Q: What does LDA give for P3-type NaVS2 (+1% uniaxial strain along [11-20]) (remark: not the ground state)?
A: The magnetic moment is 0.50 μ_B/atom.

Q: What does r²SCAN give for the Cr-Pt compound Cr8Pt (I4/mmm, No. 139) (on the lattice of V8Pt)?
A: The ⟨dNN⟩ is 2.475 angstrom and the mean Cr-site bond distance (CN = 14) is 2.755 angstrom.

Q: What does PET-OMat-S (machine-learned potential) give for Nb5CoZn4 (P4/mmm) (on the lattice of Hf5CoZn4)?
A: The elastic modulus C11 is 66.71 GPa, the elastic modulus C12 is 106.3 GPa, the elastic modulus C13 is 123.3 GPa, the elastic modulus C33 is 48.18 GPa and the elastic modulus C44 is 42.16 GPa.

Task: estimate the BEEF-vdW result for LiYbSe2 (R-3m) (on the lattice of LiYbS2) (remark: 4f levels left out).
Answer: hole effective mass (harmonic mean over directions) 0.471 m_0, polycrystalline shear modulus in the Voigt-Reuss-Hill approximation 44.46 GPa, VRH-averaged elastic modulus E 112.6 GPa, elastic modulus C11 146.5 GPa and elastic modulus C12 48.68 GPa

Task: estimate the PBEsol result for Cd2Pb3S3Se2 (R-3m, No. 166) (on the lattice of Mg2Pb3S3Se2).
Answer: median energy of optical excitations 3.023 eV

Task: estimate the rigid-ion Morse (force field) result for MgGeO3 ilmenite (remark: doubtful: it includes the strain energy of another functional's geometry).
Answer: E − E(P4mm) -294.4 meV atom⁻¹

Task: estimate the BEEF-vdW result for Cu2GeSSe2 (Cmc21).
Answer: atomic volume 21.7 Å³ per atom

Task: estimate the r2SCAN+D3(BJ) result for CF4 (C2/c, No. 15).
Answer: lattice parameter along the a axis 8.354 angstrom, b 4.213 angstrom, lattice parameter c 8.261 angstrom, mass per unit volume 2.312 g/cc, ⟨dNN⟩ 1.324 angstrom and conventional unit cell angle β 119.6 deg
When it is measured, a = 8.435, b = 4.32, c = 8.48 Å (diffraction, on the paper's own axes).

Q: What does SCAN give for B2PAs (P3m1, No. 156) (+2.4% biaxial strain in the (0001) plane)?
A: The E(ε) − E(0) is 19.07 meV atom⁻¹ and the mean in-plane stress σ∥ (positive = tensile) is 9.600 GPa.

Task: estimate the PET-OMat-S (machine-learned potential) result for WCu2Zn (P4/mmm).
Answer: heat of formation 0.13 eV per atom

Q: What does r2SCAN+D3(BJ) give for In5GaP3Sb3 (P3m1, No. 156) (remark: doubtful: it includes the strain energy of another functional's geometry)?
A: The heat of formation is -0.21 eV per atom.

Task: estimate the HSE06 result for the Au-Zn compound Au5Zn3 (P4/mmm, No. 123).
Answer: density of states within about 0.2 eV of the Fermi energy 0.190 states/eV per atom